SrPtN$_{2}$ [R$\bar{3}$m] | the learned potential PET-MAD, at its own relaxed structure and not DFT's | volume V after geometry optimisation with a machine-learned force field 12.86 A^3/atom | E$_{f}$ (MLIP energies, MLIP-relaxed geometries) -0.170 eV/atom | formation energy with respect to competing phases, with relaxations and energies from the same ML interatomic potential 426 meV/atom
Ba$_{2}$ZnO$_{3}$ [Cmcm] | the learned potential PET-MAD, at its own relaxed structure and not DFT's | volume V after geometry optimisation with a machine-learned force field 18.16 A^3/atom | E$_{f}$ (MLIP energies, MLIP-relaxed geometries) -2.440 eV/atom | formation energy with respect to competing phases, with relaxations and energies from the same ML interatomic potential 51 meV/atom; vs observed: Ba2ZnO3 (C2/c): volume = 17.36 Å³/atom (diffraction)
zinc nitride [R3m] | the learned potential PET-MAD, at its own relaxed structure and not DFT's | volume V after geometry optimisation with a machine-learned force field 11.57 A^3/atom | E$_{f}$ (MLIP energies, MLIP-relaxed geometries) -0.032 eV/atom | formation energy with respect to competing phases, with relaxations and energies from the same ML interatomic potential 25 meV/atom; vs observed: Zn3N2 (cubic D5_3 type, Ia-3): formation enthalpy = -22.2 kJ/mol (298 K)
ZnMo$_{2}$O$_{5}$ [Cmcm] | the learned potential PET-MAD, at its own relaxed structure and not DFT's | volume V after geometry optimisation with a machine-learned force field 11.87 A^3/atom | E$_{f}$ (MLIP energies, MLIP-relaxed geometries) -1.804 eV/atom | formation energy with respect to competing phases, with relaxations and energies from the same ML interatomic potential 216 meV/atom
U$_{2}$CoIr$_{3}$ [P6$_{3}$/mmc] | the learned potential PET-OMATPES, at its own relaxed structure and not DFT's | volume V after geometry optimisation with a machine-learned force field 17.11 A^3/atom | E$_{f}$ (MLIP energies, MLIP-relaxed geometries) -0.581 eV/atom | formation energy with respect to competing phases, with relaxations and energies from the same ML interatomic potential 12 meV/atom
AlGe [R$\bar{3}$m] | the learned potential PET-MAD, at its own relaxed structure and not DFT's | volume V after geometry optimisation with a machine-learned force field 22.22 A^3/atom | E$_{f}$ (MLIP energies, MLIP-relaxed geometries) 0.097 eV/atom | formation energy with respect to competing phases, with relaxations and energies from the same ML interatomic potential 97 meV/atom
gallium [P$\bar{6}$m2] | the learned potential PET-MAD, at its own relaxed structure and not DFT's | volume V after geometry optimisation with a machine-learned force field 20.67 A^3/atom | E$_{f}$ (MLIP energies, MLIP-relaxed geometries) 0.105 eV/atom | formation energy with respect to competing phases, with relaxations and energies from the same ML interatomic potential 105 meV/atom; vs observed: Ga (Cmcm): volume = 18.63 Å³/atom (220 K, diffraction)
PtTe [Cmcm] | the learned potential PET-MAD, at its own relaxed structure and not DFT's | volume V after geometry optimisation with a machine-learned force field 22.06 A^3/atom | E$_{f}$ (MLIP energies, MLIP-relaxed geometries) -0.295 eV/atom | formation energy with respect to competing phases, with relaxations and energies from the same ML interatomic potential 95 meV/atom; vs observed: PtTe (P63/mmc): volume = 19.93 Å³/atom (diffraction)
Ba2GeSe4 [P21/m] | the learned potential PET-MAD, at its own relaxed structure and not DFT's | volume V after geometry optimisation with a machine-learned force field 31.68 A^3/atom | E$_{f}$ (MLIP energies, MLIP-relaxed geometries) -1.610 eV/atom | formation energy with respect to competing phases, with relaxations and energies from the same ML interatomic potential -39 meV/atom; vs observed: volume = 30.72 Å³/atom (diffraction)
nickel digermanide [Fm$\bar{3}$m] | the learned potential PET-OMATPES, at its own relaxed structure and not DFT's | volume V after geometry optimisation with a machine-learned force field 15.27 A^3/atom | E$_{f}$ (MLIP energies, MLIP-relaxed geometries) -0.110 eV/atom | formation energy with respect to competing phases, with relaxations and energies from the same ML interatomic potential 60 meV/atom
B20 cobalt monogermanide | the learned potential PET-OMATPES, at its own relaxed structure and not DFT's | volume V after geometry optimisation with a machine-learned force field 12.04 A^3/atom | E$_{f}$ (MLIP energies, MLIP-relaxed geometries) -0.067 eV/atom | formation energy with respect to competing phases, with relaxations and energies from the same ML interatomic potential 38 meV/atom
LaMg$_{2}$AsS$_{5}$ [P$\bar{1}$] | the learned potential PET-MAD, at its own relaxed structure and not DFT's | volume V after geometry optimisation with a machine-learned force field 21.90 A^3/atom | E$_{f}$ (MLIP energies, MLIP-relaxed geometries) -1.420 eV/atom | formation energy with respect to competing phases, with relaxations and energies from the same ML interatomic potential 87 meV/atom